At the r²SCAN level, a nanosheet of Mg2SeI2 (P-3m1, No. 164) (3 layers) shows a conduction band minimum below the vacuum level of 3.28 eV. According to LDA, the (001) surface of Ag8Sn (I4/mmm) (8.1 Å film) (remark: doubtful) has an average DOS within approximately ±0.2 eV of the Fermi level of 0.236 states/eV per atom. At the LDA level, Pd2In3 (P-3m1, No. 164) (remark: doubtful) shows an average DOS within approximately ±0.4 eV of the Fermi level of 0.332 states/eV per atom. At the HSE level, In3Al2P3Sb2 (Cm, No. 8) shows a shortest interatomic contact of 2.382 Å. At the OFR2 level, the (10-11) surface of Ti2Pt3Zn2 (R-3m, No. 166) (11.2 Å film) shows an average DOS within approximately ±0.2 eV of the Fermi level of 0.564 states/eV per atom. According to HSE, the (110) surface of MgZn3O4 (Cmcm) (11.0 Å film) has a theoretical minimum vertical band gap of 3.184 eV. In experiments on Mg0.25Zn0.75O (alloy, wurtzite, P63mc), the band gap is 3.8 eV (film, 300 K, optical absorption). According to N12, the (010) surface of MgZn2SSe2 (Imm2) (10.0 Å film) has a conduction band minimum below the vacuum level of 3.48 eV. According to r²SCAN+SOC, the (110) surface of Ca2Bi3 (C2/m, No. 12) (12.0 Å film) has an average DOS within approximately ±0.2 eV of the Fermi level of 0.484 states/eV per atom. At the SevenNet-0+D3(BJ) (machine-learned potential) level, neutral S_i in BaCuAsS4 (I-4, No. 82) (28-atom cell, from the pure elements) shows an E_f of -0.60 eV. At the GGA-PBEsol level, neutral N_i in TiNbMo2Al12 (I4/mmm, No. 139) (32-atom cell) shows an average DOS within approximately ±0.4 eV of the Fermi level of 0.338 states/eV per atom. At the N12-SX level, Sb_Te in a sheet of Mo2SSe2Te (25% Sb) (remark: doubtful) shows a conduction band minimum below the vacuum level of 4.79 eV. According to r²SCAN, neutral H_i in TaMoRh3Co3 (P-6m2, No. 187) (24-atom cell) has a spin polarization near the Fermi level of -22.27 %, a net spin magnetic moment per cell of 9.87 μ_B and a largest atomic spin magnetic moment of 1.381 μ_B. According to r²SCAN, In5SnSbAs2Te (P1) has a volume per atom of 32.9 A^3/atom. According to r²SCAN, Ge_Al (14-fold site) in IrCuAl2 (Cmme, No. 67) (1 in 24) has a substitutional energy of 2.09 eV. At the HSE12s level, the (10-11) surface of hexagonal diamond elemental silicon (4.4 Å film, hydrogen-capped) shows a theoretical minimum vertical band gap of 2.739 eV. Measurements on bulk Si (Fd-3m) find a smallest direct gap of 3.43 eV (0 K, at zone centre). According to BEEF-vdW, Y3Cu2Ga9 (C2/m, No. 12) has an average DOS within approximately ±0.4 eV of the Fermi level of 0.335 states/eV per atom. At the r²SCAN level, Ga substituting for Sn in MnSn2SbO8 (Cmmm) (1 in 4) shows an average DOS within approximately ±0.4 eV of the Fermi level of 0.068 states/eV per atom, a spin polarization near the Fermi level of 93.56 %, a net spin magnetic moment per cell of 7 μ_B and a largest atomic spin magnetic moment of 3.422 μ_B. At the HSE level, the (10-10) surface of RhSn (P6_3/mmc, No. 194) (10.1 Å film) (remark: doubtful: it includes the strain energy of another functional's geometry) shows a surface energy of 1.21 J/m2. At the r²SCAN level, CaPtGa2 (Cmcm, No. 63) shows a lattice parameter a of 4.253 Å, a b of 10.24 Å, a length of lattice vector c of 7.010 Å, a volumetric mass density of 8.146 g/cm3, a ⟨dNN⟩ of 2.667 Å and a shortest interatomic contact of 2.593 Å. According to HSEsol+SOC, a sheet of Hf2TaS3Se3 (R3) (2 layers) has a theoretical VBM–CBM gap of 0.00 eV. According to r²SCAN, Au2Zn3 (Fdd2, No. 43) has an E_form of -0.17 eV/atom. At the r²SCAN level, the (110) surface of rock salt barium polonide (5.0 Å film) shows a theoretical minimum vertical band gap of 2.536 eV. According to MACE-MPA-0 (machine-learned potential), NaLiMgCoF6 (R3, No. 146) has a volume per atom of 11.7 A^3/atom. According to GGA-PBEsol, Fe_Cu (next to 1 Ag, 1 Co and 10 Cu) in CoAgCu5 (P1, No. 1) (1 in 20) (remark: doubtful: the cells may be in different spin or electronic states, so their differences needn't come from the stated change) has a spin polarization near the Fermi level of -29.70 % and a net spin magnetic moment per cell of 6.031 μ_B.